First-principles data

[DFT-PBEsol] Ba1 Cl1 Sb1 [Cc, no. 9], +0.5% uniaxial strain along [010]: lowest ω_opt(Γ) (< 0 if imaginary) = 30.23 1/cm
[DFT-r2SCAN] Cd3 S1 Se2 [R3, no. 146], +2% biaxial strain in the (0001) plane: V/N = 28.3 Å³/atom
[DFT-PBEsol] ScBiO3 [R32]: V/N = 13.9 Å³/atom; vs measured: ScBiO3 (C2): volume = 13.73 Å³/atom (diffraction)
[DFT (LDA)] S1 Se1 Sn1, 2D sheet (remark: doubtful: the gap is so narrow that the bands may be crossed or inverted): calculated minimum direct energy gap = 0.519 eV
[RPBE] Ag1 Al1 Cu2 [P6̄m2, no. 187] (remark: doubtful: it includes the strain energy of another functional's geometry): ΔE_f = 0.01 eV per atom
[DFT-PBE] ordered Zn₀.₅Cd₀.₅CO₃ [R3̄, no. 148]: ΔE_f = -1.41 eV per atom
[rigid-ion Morse (force field)] ordered Ge₀.₅Si₀.₅O₂ [Pmn2₁, no. 31], +4.5% shear strain between [001] and [100] (remark: without LO-TO splitting): highest optical phonon frequency at Γ = 1006 1/cm
[RPBE] LuIn2Ga [P4/mmm], -0.8% uniaxial strain along [100] (remark: doubtful): elastic strain energy = 0.320 meV per atom